Compound; Symmetry; Method; Atomic volume [Å³ per atom]; measured
Cd2SSe; R3m; Stillinger-Weber (force field); 26; -
MgCdSn4O6; P3m1, no. 156; PBEsol; 17; -
ordered Hg0.5Zn0.5Te; R3m, no. 160; r2SCAN+D3(BJ)-ATM+SOC; 31; -
rock-salt SnS; Fm-3m; PBEsol; 24; volume 24.39 Å³/atom (diffraction)
Hf4AuMgAl6; C2/m, no. 12; PBEsol; 17; -
Cu2NCl; P42, no. 77; PBE; 17; -
Ni3Al2O6; Pnnm, no. 58; PBE+U; 11; -
NaMgF3; Pm-3m; r2SCAN+D3(BJ)-ATM; 12; NaMgF3 (Pnma): volume 11.28 Å³/atom (diffraction)